Computed values

When stishovite (SiO₂) [P4₂/mnm] is calculated with r²SCAN0, the calculated smallest direct gap is 8.886 eV. When it is measured, the optical gap is 8.75 eV (single crystal, 290 K, optical absorption threshold).
We ran PBEsol on Cs2Tl2I3Cl3 [R3m] and found that its mean electron mass is 0.24 electron masses.